Computed values

NaAg<sub>4</sub>Br<sub>5</sub> in #12 by MACE-MPA-0 (machine-learned potential) => incompressibility 34 GPa
MoSSe, ultrathin sheet, biaxially strained in plane by +2% by PBE0@PBE => ionization potential (IP) 6.11 eV
ScCu2InO4 in P-3m1 by r²SCAN+D3(BJ) => formation energy -1.96 eV/atom
YSc<sub>2</sub>AlN<sub>4</sub> in #119, uniaxial strain ε = +0.75% along [100] by DFT-PBE => total energy per atom referenced to zero strain 0.533 meV/atom, uniaxial stress σ (positive in tension) 2.037 GPa
PbSe in #194 by DFT-PBE => density ρ 6.459 g/cm^3, average nearest-neighbor distance 3.008 Å, cell length a 5.209 Å, c-axis lattice parameter 6.262 Å, ⟨d<sub>NN</sub>⟩ (Pb site, 4-fold coordination) 3.038 Å; vs observed: PbSe (rock salt, Fm-3m): density = 8.26 g/cm³
CuAlTe<sub>2</sub> in #156, (0001) biaxial strain, ε<sub>∥</sub> = +1%, ε<sub>⊥</sub> = 0 by DFT-PBEsol => total energy per atom referenced to zero strain 1.973 meV/atom, mean in-plane normal stress in the tension-positive convention 1.203 GPa
NaTi<sub>2</sub>Cr<sub>6</sub>O<sub>13</sub> in #148 by PBE+U => magnetic moment per atom 0.86 μB per atom
Se in #152 by PBE+D3(BJ) => volume per atom 24.4 Å³/atom; vs observed: volume = 27.10 Å³/atom (diffraction)
CdPbO<sub>3</sub> in #221 by MACE-MPA-0 (machine-learned potential) => frequency of the lowest Γ-point optical mode (negative values denote imaginary frequencies) -252.6 cm^-1
V<sub>5</sub>B<sub>2</sub>Si in #140, uniaxial strain ε = -1.2% along [100] by optB88-vdW => theoretical energy gap 0.00 eV
Cd<sub>2</sub>PCl in #156 by DFT-PBEsol => frequency of the lowest Γ-point optical mode (negative values denote imaginary frequencies) 27.69 cm^-1
BaCa2Sn3O9 in P4/mmm by DFT-PBEsol => density ρ 5.950 g/cm^3, average nearest-neighbor distance 2.186 Å, cell length a 4.058 Å, c-axis lattice parameter 12.16 Å, ⟨d<sub>NN</sub>⟩ (Ca site, 12-fold coordination) 2.845 Å
FeNi<sub>3</sub>B<sub>4</sub> in #6 by DFT-r2SCAN => magnetic moment per atom 0.19 μB per atom
ScIn<sub>3</sub>B<sub>3</sub> in #160, (0001)-plane biaxial strain: +3% by DFT-r2SCAN => near-Fermi-level density of states (DOS, window half-width ≈ 0.2 eV) 0.346 states/eV per atom
ZnGeN<sub>2</sub> in #156 by CHGNet 0.3.0 (machine-learned potential) => elastic stiffness constant C<sub>44</sub> 25.02 GPa, Poisson's ratio (Hill) 0.340, longitudinal wave velocity of the polycrystalline aggregate 5.447 km/s, polycrystalline transverse sound velocity 2.685 km/s, θ<sub>D</sub> from the mean sound velocity 391.8 K
IrNi<sub>3</sub>GeSi<sub>3</sub> in #6 by DFT-PBE => ⟨d<sub>NN</sub>⟩ (Ir site, 10-fold coordination) 2.593 Å